formula & symmetry & system & measured & functional & remark & result \\
\hline
Cu₃CrSe₄ & P-43m & - & - & DFT (r2SCAN) & - & cell length a 5.596 Å; theoretical density 5.292 g/cm3; average nearest-neighbor distance ⟨d_NN⟩ 2.360 Å; average nearest-neighbor distance around Se (CN = 4) 2.382 Å \\
Li2S & Pnma & -0.5% biaxial strain in the (100) plane & unstrained Li2S (Fm-3m): density = 1.66 g/cm³ & DFT (r2SCAN) & - & cell length a 6.302 Å; b lattice parameter 3.783 Å; theoretical density 1.781 g/cm3; min. S–1NN distance 2.391 Å; distance from sulfur to the furthest atom in its first coordination sphere 2.854 Å; out-of-plane strain normal to (100) 0.172 % \\
In₄HgAs₄Se & R3m & - & - & DFT (r2SCAN) & - & cell length a 4.327 Å; cell parameter along the c axis 53.14 Å; theoretical density 6.006 g/cm3; average nearest-neighbor distance ⟨d_NN⟩ 2.623 Å \\
GdFe2Si2 & I4/mmm & - & - & DFT (PBEsol) & - & cell length a 3.928 Å; cell parameter along the c axis 9.485 Å; theoretical density 7.379 g/cm3; average nearest-neighbor distance ⟨d_NN⟩ 2.408 Å \\
InGa2AlAs4 & Pmm2 & +1.6% biaxial strain in the (100) plane & - & hybrid DFT (HSE06) & - & cell length a 4.051 Å; b lattice parameter 4.154 Å; cell parameter along the c axis 11.79 Å; theoretical density 4.860 g/cm3; average nearest-neighbor distance ⟨d_NN⟩ 2.502 Å; min. In–1NN distance 2.625 Å \\
Al2BAs3 & P3m1 & at 1.5 GPa & - & DFT (r2SCAN) & - & cell length a 3.789 Å; cell parameter along the c axis 9.438 Å; theoretical density 4.096 g/cm3; average nearest-neighbor distance ⟨d_NN⟩ 2.258 Å; min. Al–1NN distance 2.376 Å; distance from aluminum to the furthest atom in its first coordination sphere 2.447 Å \\
CdZn4S3Te2 & R3m & at 4 GPa & - & hybrid DFT (HSE06) & - & cell length a 4.020 Å; cell parameter along the c axis 49.53 Å; theoretical density 5.212 g/cm3; average nearest-neighbor distance ⟨d_NN⟩ 2.379 Å; min. Te–1NN distance 2.543 Å; distance from tellurium to the furthest atom in its first coordination sphere 2.754 Å \\
HgSnF6 & R-3 & - & - & DFT (PBEsol) & doubtful & cell length a 5.398 Å \\
tantalum digermanide & P6₂22 & at p = 20 GPa & TaGe2 (CrSi2 type, P6222) at ambient pressure: density = 11.392 g/cm³ (X-ray density); TaGe2 (hexagonal, P6222) at ambient pressure: a = 4.95, c = 6.74 Å & DFT (r2SCAN) & - & cell length a 4.786 Å; cell parameter along the c axis 6.585 Å; theoretical density 12.44 g/cm3; average nearest-neighbor distance ⟨d_NN⟩ 2.586 Å; min. Ge–1NN distance 2.578 Å; distance from germanium to the furthest atom in its first coordination sphere 2.794 Å \\
Ti₂W₂S₇Se & P3m1 & +3% (0001) biaxial strain & - & r2SCAN+D3(BJ) & - & cell length a 3.352 Å; cell parameter along the c axis 24.38 Å; theoretical density 5.369 g/cm3; average nearest-neighbor distance ⟨d_NN⟩ 2.450 Å; min. W–1NN distance 2.449 Å; distance from tungsten to the furthest atom in its first coordination sphere 2.450 Å \\
CdNiC2O6 & R-3 & - & - & hybrid DFT (HSE06) & - & cell length a 4.760 Å; cell parameter along the c axis 15.69 Å; theoretical density 4.711 g/cm3; average nearest-neighbor distance ⟨d_NN⟩ 1.463 Å; min. C–1NN distance 1.279 Å; distance from carbon to the furthest atom in its first coordination sphere 1.279 Å \\
α-plumbous oxide & - & -1.5% (110) biaxial strain & unstrained PbO (red, P4/nmm): density = 9.36 g/cm³ (298 K); unstrained PbO (tetragonal, P4/nmm): a = 3.976, c = 5.025 Å & r2SCAN+rVV10 & - & cell length a 3.955 Å; cell parameter along the c axis 4.936 Å; theoretical density 9.600 g/cm3; average nearest-neighbor distance ⟨d_NN⟩ 2.308 Å; min. O–1NN distance 2.308 Å; distance from oxygen to the furthest atom in its first coordination sphere 2.308 Å \\
Te₂SeSO₈ & Cm & - & - & DFT (r2SCAN) & - & cell length a 13.06 Å; b lattice parameter 6.665 Å; theoretical density 4.448 g/cm3; average nearest-neighbor distance ⟨d_NN⟩ 1.717 Å; lattice parameter β (conventional cell) 108.3 °; min. Se–1NN distance 1.695 Å \\
RbScS2 & P-3m1 & - & - & DFT (r2SCAN) & - & cell length a 3.833 Å; cell parameter along the c axis 7.741 Å; theoretical density 3.279 g/cm3; average nearest-neighbor distance ⟨d_NN⟩ 2.796 Å \\
Bi₂SrO₄ & C2/m & ε_[001] = -2%, uniaxial & Bi2SrO4 (C2/m): a = 19.301, b = 4.356, c = 6.105 Å (X-ray powder diffraction, on the paper's own axes); unstrained Bi2SrO4 (C2/m): density = 7.392 g/cm³ (from XRD lattice parameters) & r2SCAN+D3(BJ) & - & cell length a 19.34 Å; b lattice parameter 4.337 Å; cell parameter along the c axis 5.916 Å; theoretical density 7.635 g/cm3; average nearest-neighbor distance ⟨d_NN⟩ 2.125 Å; min. Bi–1NN distance 2.011 Å \\
CuNb₂CS₂ & P3m1 & - & - & DFT (r2SCAN) & - & cell length a 3.361 Å; cell parameter along the c axis 9.004 Å; theoretical density 6.135 g/cm3; average nearest-neighbor distance ⟨d_NN⟩ 2.229 Å; min. Cu–1NN distance 2.182 Å; distance from copper to the furthest atom in its first coordination sphere 2.306 Å \\